Calculated properties

Compound & Space group & System & observed & Functional & Remark & Result \\
\hline
defect chalcopyrite cadmium selenogallate & - & - & electron mass = 0.14 m_e (single crystal, 13 K, analysis of measured exciton spectra) & GLLB-SC & - & m$_{e}$* 0.16 m_e \\
CdI2-type stannic selenide & - & +2.25% axial strain in the [11$\bar{2}$0] direction & - & PBE+D3(BJ) & - & elastic strain energy 3.324 meV atom⁻¹; axial stress under uniaxial loading (tensile positive) 1.811 GPa \\
Sc$_{2}$In$_{3}$Al$_{3}$N$_{8}$ & Cmm2 & - & - & DFT-PBE & - & lowest optical phonon frequency at Γ (imaginary shown as negative) 97.04 cm-1; orientationally averaged electronic relative permittivity ε$_{r}$,∞ 6.388; orientationally averaged refractive index in the long-wavelength limit 2.527 \\
magnesium metagermanate & P4mm & - & MgGeO3 (Pbca): optical gap = 5.68 eV (polycrystal, 295 K, diffuse reflectance) & GW (G₀W₀@PBE) & - & calculated bandgap 3.33 eV \\
MnRu3 & Cmmm & on the lattice of MnFe3 & - & DFT-PBE & - & D(E) averaged from about 0.2 eV below to about 0.2 eV above E$_{F}$ 1.519 states/eV per atom; mean magnitude of the group velocity on the Fermi surface 3.310 10⁵ m/s; spin polarisation of the electronic states near the Fermi level 15.95 %; largest local spin magnetic moment μ$_{spin}$ 1.559 μB \\
InGa2As3 & I-4m2 & +2.4% biaxial strain in the (001) plane & - & PET-OMAD-S (machine-learned potential) & - & lowest optical phonon frequency at Γ (imaginary shown as negative) 56.30 cm-1 \\
ordered Ba$_{0.5}$Sr$_{0.5}$HfO$_{3}$ & Fm$\bar{3}$m & - & - & SevenNet-l3i5 (machine-learned potential) & - & V/N 14.5 Å³ per atom \\
KS & P63/mmc & - & - & SevenNet-l3i5 (machine-learned potential) & - & V/N 31.7 Å³ per atom \\
TaVGe$_{2}$ & R$\bar{3}$m & - & - & PET-OMat-S (machine-learned potential) & not the ground state & E$_{f}$ 0.09 eV/atom \\
TaVCN & R3m & - & - & DFT-PBE & - & D(E) averaged from about 0.2 eV below to about 0.2 eV above E$_{F}$ 0.434 states/eV per atom; mean magnitude of the group velocity on the Fermi surface 4.626 10⁵ m/s \\
Ge2SiN4 & P21/m & - & - & PBE+rVV10L & doubtful: it includes the strain energy of another functional's geometry & E$_{f}$ -0.46 eV/atom \\
GeO2 & Pna21 & - & GeO2 (rutile, P42/mnm): optical gap = 5.35 eV (direct-allowed transition) & HSE06@PBE & - & calculated bandgap 5.30 eV \\
MgMn$_{4}$S$_{6}$ & R$\bar{3}$ & -3.6% (0001) biaxial strain & - & DFT-PBE & - & D(E) averaged from about 0.4 eV below to about 0.4 eV above E$_{F}$ 0.590 states/eV per atom; spin polarisation of the electronic states near the Fermi level 0.22 %; largest local spin magnetic moment μ$_{spin}$ 2.840 μB \\
GaAlN$_{2}$ & P3m1 & - & - & PET-OMAD-S (machine-learned potential) & - & lowest optical phonon frequency at Γ (imaginary shown as negative) 173.1 cm-1 \\
TaNb2N3 & Cm & +3% biaxial strain in the (001) plane & - & PET-OMAD-S (machine-learned potential) & - & elastic strain energy 33.51 meV atom⁻¹; average in-plane normal stress (+ tensile, − compressive) 15.94 GPa \\
erniggliite (Tl$_{2}$As$_{2}$SnS$_{6}$) & - & - & band gap = 1.68 eV (powder, diffuse reflectance) & DFT-PBEsol & - & calculated bandgap 0.91 eV \\